- PtCdSeTe (P4/mmm, No. 123), at the lattice parameters of PtGeSeTe: r2SCAN electronic density of states near the Fermi level (within about 0.2 eV) 0.313 states/eV per atom
- behierite (BTaO4): r²SCAN+D3(BJ) frequency of the lowest Γ-point optical mode (negative values denote imaginary frequencies) 157.4 cm⁻¹, ε∞ (isotropic average) 4.775, static refractive index n(0) averaged over directions 2.185, ne − no 0.003
- α-Si3N4, ε_biax = -0.8% in the (10-10) plane: GFN1-xTB (tight binding) elastic strain energy 1.607 meV/atom, mean biaxial stress (tension positive) -2.831 GPa
- Cu2GaAlO4 (P-3m1, No. 164), -3% biaxial (0001) strain at constant perpendicular cell length: PBEsol nearest-neighbor distance averaged over all atoms 1.855 angstrom, minimum first-shell distance around Cu 1.832 angstrom, longest center-to-vertex distance in the Cu coordination polyhedron 1.838 angstrom
- HfZrO4 (P-4m2, No. 115): mBJ computed Eg (direct) 5.355 eV
- epsilon-TaN (P-62m, No. 189), ε = +1.6% along [0001], all other strain components zero: PBEsol nearest-neighbor distance averaged over all atoms 2.084 angstrom, minimum first-shell distance around Ta 2.040 angstrom, longest center-to-vertex distance in the Ta coordination polyhedron 2.170 angstrom
- GaAlP2 (R3m, No. 160): r2SCAN formation energy -0.41 eV/atom
- GeReSe4 (P3m1), at 1.5 GPa: rev-vdW-DF2 volume per atom 21.0 Å³ per atom
- B5N2P2As (Cm, No. 8): MACE-MPA-0 (machine-learned potential) formation energy -0.19 eV/atom
- SnMgSiGeN4 (Cm), +1% biaxial strain in the (001) plane: PBEsol elastic strain energy 1.882 meV/atom, mean biaxial stress (tension positive) 2.534 GPa
- Sc2AgCuCl8 (P-4, No. 81): PBEsol volume per atom 27.4 Å³ per atom
- Fe2IrPd3Ni2 (Pmmm, No. 47): MACE-MPA-0 (machine-learned potential) formation energy -0.03 eV/atom
- Ni3Cu3Sn2 (Pm, No. 6), ε_[100] = -1%, uniaxial: rev-vdW-DF2 electronic density of states near the Fermi level (within about 0.2 eV) 0.489 states/eV per atom
- CuS (P4_2/mmc, No. 131): PBEsol formation energy -0.08 eV/atom; vs experiment: CuS (P63/mmc): formation enthalpy = -53.1 kJ/mol (298 K)
- SnO, nanosheet: PBE+D3(BJ) conduction band minimum below the vacuum level 2.38 eV
- Al3In (I4/mmm, No. 139), ε_biax = +1% in the (001) plane: RPBE electronic density of states near the Fermi level (within about 0.2 eV) 0.452 states/eV per atom, average Fermi velocity 13.44 10⁵ m/s
- RbIn3Se2 (P-3m1, No. 164), at the lattice parameters of RbAu3Se2: PBEsol electronic density of states near the Fermi level (within about 0.2 eV) 0.618 states/eV per atom
- HfTi7Si8 (Pm, No. 6), ε_[100] = -2.4%, uniaxial: r2SCAN unit cell dimension a 4.907 angstrom, b-axis length 3.665 angstrom, c-axis lattice parameter 13.21 angstrom, theoretical density 5.160 g cm⁻³, nearest-neighbor distance averaged over all atoms 2.469 angstrom, minimum first-shell distance around Si 2.380 angstrom
- KAg3O2 (P-3m1): MACE-MPA-0 (machine-learned potential) frequency of the lowest Γ-point optical mode (negative values denote imaginary frequencies) -36.21 cm⁻¹
- CoNiCu2 (P3m1, No. 156), ε_biax = -0.8% in the (0001) plane: LDA magnetic moment per atom 0.42 μ_B/atom
- hexagonal YAlO3 (P63/mmc): r2SCAN computed Eg (direct) 4.760 eV
- L10 CoPt, opposite spins on successive (001) layers: r2SCAN magnetic moment per atom 0.00 μ_B/atom; vs experiment: CoPt (P4/mmm): net moment = 1.2 μB/atom
- rocksalt AgCl (Fm-3m, No. 225), ε_[110] = +1.5%, uniaxial: PBEsol+D3 volume per atom 19.6 Å³ per atom; vs experiment: unstrained AgCl (Fm-3m): volume = 21.33 Å³/atom (diffraction)
- Ta2Nb2V3N7 (C2/m), -1.2% biaxial strain in the (001) plane: PET-OMAD-S (machine-learned potential) volume per atom 9.7 Å³ per atom
- Mo2Co2NiSi4 (P3m1, No. 156), ε_biax = -3% in the (0001) plane: PBEsol computed energy band gap 0.00 eV
- 4H-Ge (P63/mmc): PBE frequency of the lowest Γ-point optical mode (negative values denote imaginary frequencies) 49.58 cm⁻¹
- Ti3Mo3Cu7 (R3m): PBEsol formation energy 0.04 eV/atom
- SnTe, nanosheet: PBEsol formation energy -0.17 eV/atom
- Sr2HfZrO6 (Pmm2, No. 25), 9 GPa: r2SCAN (remark: doubtful) hole effective mass mh* harmonically averaged over directions 1.203 m_e
- Y2PbSnO6 (R-3, No. 148): HSEsol computed Eg (direct) 4.372 eV
- VSe2 (Pa-3, No. 205): PBE+D3(BJ) (remark: doubtful) magnetic moment per atom 1.00 μ_B/atom
- PbGeSe2Te, nanosheet, at the lattice parameters of PbSnSe2Te: rVV10 nearest-neighbor distance averaged over all atoms 2.843 angstrom, thickness excluding van der Waals radii 7.235 angstrom, mean Ge-site bond distance (CN = 6) 2.862 angstrom